DFT results

Na2PdI6 (#139) | PBE (remark: without LO-TO splitting) | highest-frequency Γ mode without LO–TO splitting 203 cm⁻¹
B1 lanthanum monosulfide, biaxially strained by +1% in the (001) plane | PET-OMat-S (machine-learned potential) (remark: without LO-TO splitting) | highest-frequency Γ mode without LO–TO splitting 254 cm⁻¹
Ba2HfMnO6 (#123) | SevenNet-l3i5 (machine-learned potential) (remark: not the ground state) | V/N 14.0 Å³ per atom
CrCl2 (chromium(II) chloride) (#34), biaxially strained by -1.6% in the (001) plane | PBEsol | lattice parameter a 5.849 Å | length of lattice vector b 6.349 Å | cell length c 3.387 Å | mass density 3.245 g/cm^3 | average nearest-neighbor distance 2.340 Å | shortest bond length from Cl to its first coordination sphere 2.340 Å [experiment: unstrained CrCl2 (Pnnm): density 2878 kg/m³ (298 K)]
Tl (thallium) (#229) | r2SCAN | K0 33 GPa [experiment: Tl (P63/mmc): bulk modulus 36.6 GPa (isothermal)]
CdHgZn2S4 (#156), biaxially strained by +2% in the (0001) plane | PBEsol | me* 0.10 m0
Ag2FCl (#123) | PBEsol (remark: without LO-TO splitting) | highest-frequency Γ mode without LO–TO splitting 262 cm⁻¹
Sc4InN5 (#87) | PBE | calculated band gap Eg 0.98 eV
Na2PtO2 (#71), uniaxial strain ∥ [001]: +1.5%, transverse dimensions constant | HSE06 | calculated Eg^dir 3.305 eV
NaBiO2 (#166) | PBE | calculated Eg^dir 1.570 eV
TaSbS5 (#107) | PBEsol | near-Fermi-level density of states (DOS, window half-width ≈ 0.2 eV) 0.432 states/eV per atom
BaFI (#216), at p = 4 GPa | SevenNet-0+D3(BJ) (machine-learned potential) | V/N 32.2 Å³ per atom [experiment: BaFI (P4/nmm) at ambient pressure: volume 28.74 Å³/atom (diffraction)]